Computed values

1. β-CSi: LDA cell volume per atom 10 Å³/atom; vs experiment: volume 10.35 Å³/atom (diffraction)